Task: estimate the hybrid DFT (HSE06) result for CoCu5 (Cmmm, #65) (remark: without LO-TO splitting).
Answer: top zone-centre optical mode 240 cm-1

Task: estimate the DFT-PBEsol result for Na3Ca3P2Sb (P-62m, #189).
Answer: atomic volume 24.1 Å³ per atom

Task: estimate the EAM (force field) result for TiPtCu4 (F-43m, #216).
Answer: polycrystalline longitudinal sound velocity 4.858 km s⁻¹, polycrystalline transverse sound velocity 2.484 km s⁻¹ and θ_D from the mean sound velocity 354.6 K

Task: estimate the HSE12s result for RaAuTeF (P4/nmm, #129).
Answer: atomic volume 25.9 Å³ per atom

Q: What does DFT-PBEsol give for La2Ni2GeSi (P-6m2)?
A: The a-axis length is 4.051 Å, the unit cell dimension c is 8.534 Å, the mass density is 6.791 g/cm^3 and the mean nearest-neighbour (NN) spacing is 2.609 Å.

Task: estimate the r2SCAN+D3(BJ) result for Ba2Ta2O7 (Imma, #74).
Answer: atomic volume 14.7 Å³ per atom

Q: What does rev-vdW-DF2 give for GaB3N2P2 (Imm2, #44)?
A: The formation energy per atom is -0.10 eV/atom.

Q: What does MACE-MPA-0 (machine-learned potential) give for Mo3Rh2Ni (P-6m2, #187)?
A: The minimum optical phonon frequency ω_min at the Γ point (imaginary modes negative) is 60.42 cm-1.

Task: estimate the DFT (r2SCAN) result for Zr3Au3Cu2 (P-62m).
Answer: minimum optical phonon frequency ω_min at the Γ point (imaginary modes negative) 73.32 cm-1

Task: estimate the HISS result for MoGe2 (P6222).
Answer: atomic volume 14.6 Å³ per atom
Experiment gives MoGe2 (Pnma) a volume of 15.65 Å³/atom (diffraction).

Q: What does DFT (r2SCAN) give for MgCdZn2S4 (R3m, #160)?
A: The orientationally averaged effective hole mass (harmonic average) is 0.583 mₑ.

Task: estimate the PBEsol+D3(BJ) result for Ga2Al3PSb4 (R3m, #160) (remark: doubtful: the gap is so narrow that the bands may be crossed or inverted).
Answer: calculated direct band gap 0.086 eV